{"compound": "K2C6F", "space_group": "P-3m1", "method": "DFT (r2SCAN)", "mean atomic volume [Å^3/atom]": 14.2}
{"compound": "Cu2VTe2", "space_group": "I-42d", "method": "HSE06+D3", "mean atomic volume [Å^3/atom]": 20.8}
{"compound": "Fe2YB2", "space_group": "I4/mmm", "method": "DFT (r2SCAN)", "mean atomic volume [Å^3/atom]": 11.9}
{"compound": "IrRhTiHfLi2GeSi", "space_group": "R3m", "method": "r2SCANh", "mean atomic volume [Å^3/atom]": 14.0}
{"compound": "CuGeO3", "space_group": "Pnma", "method": "r2SCAN+U", "mean atomic volume [Å^3/atom]": 11.3, "measured": "CuGeO3 (Pmma): volume 11.95 Å³/atom (diffraction)"}
{"compound": "MgNb2O4", "space_group": "Pbcn", "method": "DFT (r2SCAN)", "mean atomic volume [Å^3/atom]": 11.2}
{"compound": "ordered W0.5Mo0.5O3", "space_group": "P-1", "method": "r2SCAN+U", "mean atomic volume [Å^3/atom]": 13.3}
{"compound": "Sn2Y5Te5", "space_group": "I4/mmm", "method": "DFT (r2SCAN)", "mean atomic volume [Å^3/atom]": 29.8}
{"compound": "Zn3Ca3Sb4", "space_group": "I-43d", "method": "DFT (r2SCAN)", "mean atomic volume [Å^3/atom]": 24.6}
{"compound": "CuGeAsSe", "space_group": "R3m", "method": "DFT (r2SCAN)", "mean atomic volume [Å^3/atom]": 21.7}
{"compound": "Ga2HgSiP4", "space_group": "I-4", "method": "hybrid DFT (HSE06)", "mean atomic volume [Å^3/atom]": 20.8}
{"compound": "Co3Lu5", "space_group": "P4/ncc", "method": "DFT (PBEsol)", "mean atomic volume [Å^3/atom]": 19.5}